We ran GGA-PBEsol on AlCo3Rh3Ta (Amm2, no. 38) (shear strain of +0.75% between the [001] and [010] directions) and found that its DOS near E_F (about ±0.2 eV) is 0.943 states/eV per atom, its E_strain is 0.258 meV atom⁻¹ and its tangential stress is 0.869 GPa.

We ran DFT-LDA on UHg2 (P6/mmm) and found that its DOS near E_F (about ±0.2 eV) is 1.891 states/eV per atom, its average Fermi velocity is 1.702 10⁵ m/s, its spin polarization near the Fermi level is 62.49 % and its largest atomic spin magnetic moment is 2.444 μB.

When MoCo2CuAl4 (R-3m) is calculated with HSE, the DOS near E_F (about ±0.2 eV) is 0.356 states/eV per atom.

When Co2VSi3 (R3m, no. 160) (uniaxial [0001] strain of +1.5%) is calculated with GGA-PBEsol, the DOS near E_F (about ±0.2 eV) is 0.410 states/eV per atom, the E_strain is 2.260 meV atom⁻¹ and the applied uniaxial stress (σ > 0 for tension) is 3.980 GPa.

When Co3WSi5 (I-4m2, no. 119) is calculated with MS-B86bl, the DOS near E_F (about ±0.2 eV) is 0.272 states/eV per atom.

When IrAg2I6 (R-3, no. 148) is calculated with HISS, the DOS near E_F (about ±0.2 eV) is 0.894 states/eV per atom.

We ran r2SCAN+SOC on Pd3V4Ti2 (Fmm2, no. 42) (shear strain of +1.5% between the [010] and [001] directions) and found that its DOS near E_F (about ±0.2 eV) is 1.269 states/eV per atom.

When Cu5AgNi2 (C2/m, no. 12) is calculated with GGA-PBEsol (remark: doubtful: the average over energy may be far from the value at the Fermi level itself, and can even change the other way), the DOS near E_F (about ±0.2 eV) is 0.553 states/eV per atom.

When Mo2W3Ta3 (Immm, no. 71) (uniaxial [001] strain of -2.4%) is calculated with WC, the DOS near E_F (about ±0.2 eV) is 0.480 states/eV per atom.

We ran OFR2 on Ru2CdP (Cmcm, no. 63) and found that its DOS near E_F (about ±0.2 eV) is 0.724 states/eV per atom.

We ran GGA-PBEsol on In2CO (R-3m, no. 166) (+0.8% (0001) biaxial strain) and found that its DOS near E_F (about ±0.2 eV) is 0.127 states/eV per atom, its E_strain is 1.333 meV atom⁻¹ and its average in-plane stress (tensile positive) is 2.004 GPa.

We ran SCAN on Co4N (Pm-3m) and found that its DOS near E_F (about ±0.2 eV) is 0.977 states/eV per atom, its spin polarization near the Fermi level is -78.51 % and its largest atomic spin magnetic moment is 2.051 μB. In experiments on Co4N (Pm-3m), the ordered moment is 1.48 μB (film, for Co, 300 K, XMCD).

We ran TASK on Ba2SbSiAs (P2_1/m, no. 11) (remark: doubtful) and found that its DOS near E_F (about ±0.2 eV) is 0.115 states/eV per atom.

When NbZr2C2 (Immm) is calculated with r2SCAN+rVV10, the DOS near E_F (about ±0.2 eV) is 0.461 states/eV per atom.

When Zn4CoNb5 (P4/mmm, no. 123) is calculated with r2SCAN+rVV10, the DOS near E_F (about ±0.2 eV) is 0.600 states/eV per atom, the spin polarization near the Fermi level is -6.89 % and the largest atomic spin magnetic moment is 1.455 μB.

We ran HSE03+SOC on AuLa3N3 (P4/mmm, no. 123) and found that its DOS near E_F (about ±0.2 eV) is 0.231 states/eV per atom.

When CdCu4Zr (F-43m, no. 216) is calculated with r²SCAN, the DOS near E_F (about ±0.2 eV) is 0.207 states/eV per atom, the arithmetic mean of the Voigt and Reuss shear moduli is 68.36 GPa, the Hill Young's modulus E_H is 176.7 GPa, the c11 is 215.3 GPa, the c12 is 105.5 GPa and the c44 is 79.14 GPa.

We ran GGA-PBEsol on Zr4FeNiAs2 (Pm) and found that its DOS near E_F (about ±0.2 eV) is 0.818 states/eV per atom.

When NiRh4Si2 (R-3m, no. 166) is calculated with LDA+SOC, the DOS near E_F (about ±0.2 eV) is 0.769 states/eV per atom.

When Hf2GaAl3 (R-3m) is calculated with AM05 (remark: doubtful), the DOS near E_F (about ±0.2 eV) is 0.321 states/eV per atom.

When ZrSi (Cmmm) is calculated with DFT-LDA, the DOS near E_F (about ±0.2 eV) is 0.481 states/eV per atom and the average Fermi velocity is 4.331 10⁵ m/s.

We ran GGA-PBEsol on SnTi3 (Pmmn, no. 59) and found that its DOS near E_F (about ±0.2 eV) is 1.095 states/eV per atom.

We ran r2SCAN+D3(BJ) on HfTaSnTe6 (P3m1) (+3% uniaxial strain along [11-20]) and found that its DOS near E_F (about ±0.2 eV) is 0.425 states/eV per atom, its E_strain is 5.586 meV atom⁻¹ and its applied uniaxial stress (σ > 0 for tension) is 1.962 GPa.

When AgPdRhZr (Pmmm, no. 47) (constrained to the ZrRhPdCu lattice) is calculated with GGA-PBEsol, the DOS near E_F (about ±0.2 eV) is 0.191 states/eV per atom, the average Fermi velocity is 4.167 10⁵ m/s, the arithmetic mean of the Voigt and Reuss shear moduli is 110.6 GPa, the Hill Young's modulus E_H is 291.1 GPa, the Poisson's ratio from the Hill-averaged bulk and shear moduli is 0.316 and the longitudinal wave speed c_L in a polycrystal is 5.981 km/s.